crystal & symmetry & system & method & remark & result & measured \\
\hline
GaIn$_4$AsSb$_4$(11$\bar{2}$0) slab & R3m & 6.7 Å thick layer & HSEsol & - & calculated band gap 0.69 eV & - \\
GaNi$_2$La$_2$ & Cmmm & - & PET-OMat-S (machine-learned potential) & without LO-TO splitting & top zone-centre optical mode 147 1/cm & - \\
TiVSi4 & C2/m & neutral V vacancy, 36-atom cell, from the pure elements & hybrid DFT (HSE06) & doubtful: it includes the strain energy of another functional's geometry & ΔE$_f$ 1.73 eV & - \\
wurtzite zinc selenide & P6$_3$mc & - & DD-r2SCANH & - & calculated widest DOS gap near the Fermi level E$_F$ 2.900 eV; calculated occupied-unoccupied gap 2.900 eV & band gap = 2.87 eV (single crystal, 15 K, optical transmission) \\